## BaPo(BO3)2 (space group R-3)
r2SCAN results
ΔH_f: -2.34 eV/atom

## HfBe5 (space group P6/mmm, No. 191)
r2SCAN results
r2SCAN resistivity of a square wire of width 8 nm at room temperature: 50.8 micro-ohm cm

## SrZnF4 (space group I4_1/a, No. 88)
r2SCAN results
volume per atom: 14.4 Å³ per atom
experiment: volume 14.42 Å³/atom (diffraction)

## LiCuIn2S4 (space group I-4, No. 82)
r2SCAN results
volume per atom: 21.9 Å³ per atom